Computed values

DFT (LDA) run on ordered Zr₀.₂₅Ti₀.₇₅O₂ in C222, tantalum-on-titanium substitution (site 1 of 2), 1 of 9 replaced (remark: doubtful) finished: total magnetization of the cell = 0.285 μ_B, largest single-site spin moment (m_max) = 0.044 μ_B
DFT (LDA) run on CoB in Pnma, (100) surface, 10.2 Å film finished: WF = 4.69 eV
MACE-MPA-0 (machine-learned potential) run on RuMo₂W₃ in Amm2 finished: θD from the mean sound velocity = 339.5 K
SevenNet-0+D3(BJ) (machine-learned potential) run on MgZnSn2O6 in R3, neutral Zn vacancy, 40-atom cell, from the pure elements finished: formation energy E_f = 5.32 eV
DFT-PBE run on fluorite magnesium fluoride finished: volume per atom = 10.4 A^3/atom [experimental value: MgF2 (P42/mnm): volume = 10.88 Å³/atom (diffraction)]
DFT (LDA) run on Sr2FeCoO6 in Fm-3m, neutral Fe-on-Co antisite, 40-atom cell (remark: doubtful) finished: total magnetization of the cell = 23.41 μ_B
rSCAN run on InSc₅N₆ in C2/m (remark: doubtful: it includes the strain energy of another functional's geometry) finished: ΔHf = -1.82 eV atom⁻¹
PBE+D3 run on 2H-silicon carbide(10-10) surface in P6₃mc, H-capped slab of thickness 10.7 Å finished: E_vac − E_VBM = 4.99 eV
DFT-PBEsol run on TiIrO4 in Cmmm finished: average DOS within approximately ±0.2 eV of the Fermi level = 0.368 states/eV per atom
DFT (r2SCAN) run on InAlScYN₄ in Pmm2 finished: ΔHf = -1.20 eV atom⁻¹
DFT-PBE run on Sb₂SeTe₂(010) surface in Cm, 6.3 Å slab finished: surface energy γ = 0.34 J/m2
DFT-PBE run on cubic cadmium selenide(110) surface in F-43m, 13.2 Å slab finished: surface energy γ = 0.27 J/m2
DFT-PBEsol run on A-gadolinium oxide(0001) surface, 17.5 Å slab finished: surface energy γ = 0.86 J/m2
PET-MAD-S 1.6 (machine-learned potential) run on PbSnS2 in Amm2, neutral Sn-on-S antisite (5-fold site), 24-atom cell, from the pure elements (remark: doubtful: it includes the strain energy of another functional's geometry) finished: formation energy E_f = 2.74 eV
PW91 run on SnSi5 in P-3m1 finished: average DOS within approximately ±0.4 eV of the Fermi level = 0.098 states/eV per atom
SevenNet-0 (machine-learned potential) run on AuRbSe in Cmcm, neutral missing rubidium atom, +1.6% biaxial (100) strain, 24-atom supercell, elemental reference states finished: formation energy E_f = 1.80 eV